- CaSc2O4 (calcium scandate) (space group #62), [010] axis strained uniaxially by +3%: PET-OMAD-S (machine-learned potential) atomic volume 11.7 Å^3/atom [observed: unstrained CaSc2O4 (Pnma): volume 12.20 Å³/atom (diffraction)]
- C2H7N3O2 (space group #2), -1.2% (010) biaxial strain: MACE-MPA-0+D3(BJ) (machine-learned potential) atomic volume 8.5 Å^3/atom [observed: unstrained C2H7N3O2 (P-1): volume 7.98 Å³/atom (293 K, diffraction)]
- monoclinic gallium sesquisulfide (space group #9): r2SCAN atomic volume 21.9 Å^3/atom [observed: volume 21.34 Å³/atom (294 K, diffraction)]
- CuPZr3 (space group #63): PET-MAD-S 1.6 (machine-learned potential) atomic volume 19.7 Å^3/atom
- Zr3NiGe2Si2 (space group Pmm2): PET-OMat-S (machine-learned potential) atomic volume 17.4 Å^3/atom
- Sr2IrH5 (space group I4mm): LDA atomic volume 13.1 Å^3/atom
- Ca2CrN3 (space group #2): HISS atomic volume 13.4 Å^3/atom [observed: volume 13.78 Å³/atom (173 K, diffraction)]
- orthorhombic cesium lead tribromide (space group #62): SevenNet-0 (machine-learned potential) atomic volume 40.8 Å^3/atom [observed: volume 39.66 Å³/atom (293 K, diffraction)]
- NiGe (nickel germanide) (space group #12), +0.5% (001) biaxial strain: r2SCAN atomic volume 13.3 Å^3/atom [observed: unstrained NiGe (Pnma): volume 13.40 Å³/atom (diffraction)]
- HgNa2SSe3Sn (space group #8): r2SCAN atomic volume 27.4 Å^3/atom
- CaO5SrTe (space group #8): SevenNet-l3i5 (machine-learned potential) atomic volume 16.3 Å^3/atom
- As4GaIn5N2 (space group #8), -3% (010) biaxial strain: PBEsol atomic volume 21.9 Å^3/atom
- BaSiBi2 (space group Cmcm): PBEsol atomic volume 29.9 Å^3/atom
- Cd2S3Sn (space group #164): r2SCANh atomic volume 21.6 Å^3/atom
- Pt2S3Te (space group P-1), at 0.5 GPa: PBEsol atomic volume 19.5 Å^3/atom
- ClGeH2I (space group #33): HSE06+D3 atomic volume 26.3 Å^3/atom